Computed values

tetragonal MnPtCu2 intermetallic [No. 139]
functional: PBEsol
net magnetic moment μ: 1.01 μB/atom

B2 TiCo [Pm-3m], +2% biaxial strain in the (110) plane
functional: PBEsol
remark: without LO-TO splitting
highest Γ-point phonon frequency: 234 1/cm

tetragonal MgTi2W intermetallic [No. 123]
functional: HISS
density of states N(E) averaged over approximately EF ± 0.2 eV: 0.597 states/eV per atom
average band velocity magnitude at EF: 2.732 10⁵ m/s

monoclinic Ag2ZnSiO4 [No. 7], ε_biax = +3% in the (001) plane
functional: HSE06
softest optical mode frequency at q = 0 (negative if unstable): 44.07 1/cm

trigonal Nb2VAu9 intermetallic [No. 164]
functional: PET-OMat-S (machine-learned potential)
elastic Debye temperature θD: 146.2 K

Hg5SSe4 [I4/mmm]
functional: LDA (VWN)
density of states N(E) averaged over approximately EF ± 0.2 eV: 0.480 states/eV per atom

orthorhombic Pb2CdSnS4 (lead cadmium tin sulfide) [No. 25]
functional: PBEsol
softest optical mode frequency at q = 0 (negative if unstable): -31.54 1/cm

monoclinic K2CdGeS4 [No. 5], constrained to the K2CdSnS4 lattice
functional: HSE06
computed minimum direct energy gap: 3.256 eV

Zn3S2Se [P31m]
functional: r2SCAN
softest optical mode frequency at q = 0 (negative if unstable): 65.30 1/cm
isotropic average of the lattice thermal conductivity tensor at 300 K: 17.72 W/m-K
basal-plane (⊥ c) lattice thermal conductivity at T = 300 K: 17.94 W/m-K
isotopically pure lattice thermal conductivity κ_pure at 300 K, averaged over x, y and z: 18.61 W/m-K

orthorhombic IrPtAl2 intermetallic [No. 67]
functional: LDA
density of states N(E) averaged over approximately EF ± 0.2 eV: 0.455 states/eV per atom

rhombohedral Lu2InBiO6 (lutetium indium bismuth oxide) [No. 146]
functional: HSE06
electron effective mass m*: 0.83 m₀

Li4Ge4As3P [R3m]
functional: PET-OMat-S (machine-learned potential)
V/N: 20.0 Å3/atom

cubic CdS [No. 216], +1% axial strain in the [001] direction
functional: PET-OMAD-S (machine-learned potential)
V/N: 24.8 Å3/atom
experiment: unstrained CdS (F-43m): volume 24.81 Å³/atom (diffraction)

antiferroelectric KCN, +2.25% shear deformation between [001] and [100]
functional: r2SCAN
static relative permittivity: 4.4
experiment: unstrained KCN (Fm-3m): static permittivity 6.15 (298 K, at 2 MHz)

hexagonal LiSrP (lithium strontium phosphide) [No. 194]
functional: DD-RSH-CAM
computed electronic band gap: 2.11 eV

orthorhombic HfGe (hafnium germanide) [No. 63]
functional: PBEsol
remark: without LO-TO splitting
highest Γ-point phonon frequency: 242 1/cm

tetragonal Rh3Al5 intermetallic [No. 99], constrained to the Ag3Al5 lattice
functional: WC
density of states N(E) averaged over approximately EF ± 0.2 eV: 0.486 states/eV per atom

In3Ga5Se5S3 [P3m1], at 1 GPa
functional: HISS
computed minimum direct energy gap: 2.009 eV

Ti2NbGa [Fm-3m]
functional: r2SCAN
intrinsic resistivity at 300 K: 25.0 micro-ohm cm

tetragonal FeRh4 intermetallic [No. 87]
functional: HISS
remark: not the ground state
net magnetic moment μ: 1.69 μB/atom

tetragonal Pb3CdTe4 (lead cadmium telluride) [No. 123]
functional: vdW-DF
V/N: 36.7 Å3/atom

tetragonal CuHg2AlS4 (copper mercury aluminum sulfide) [No. 82]
functional: PET-MAD-S 1.6 (machine-learned potential)
Hill shear modulus: 21.46 GPa
polycrystalline Young's modulus (Hill): 58.20 GPa
elastic constant C11: 85.13 GPa
elastic constant C12: 60.03 GPa
elastic constant C13: 58.69 GPa
elastic constant C33: 80.66 GPa

cubic TiTaMoIr intermetallic [No. 216]
functional: RPA@r²SCAN
E_f: -0.61 eV atom⁻¹

tetragonal Rb2PdF5 (rubidium palladium fluoride) [No. 123], ε_biax = -2.4% in the (100) plane
functional: r2SCAN
density of states N(E) averaged over approximately EF ± 0.2 eV: 0.061 states/eV per atom
strain energy: 6.443 meV/atom
average in-plane stress (tensile positive): -2.355 GPa